Cr23C6-type Sc2Ni21B6 / r2SCAN / mean atomic volume: 10 Å3/atom [measured: volume 10.25 Å³/atom (293 K, diffraction)]
trigonal CrTiBr6 (P-31c) / r2SCAN+rVV10 / mean atomic volume: 28 Å3/atom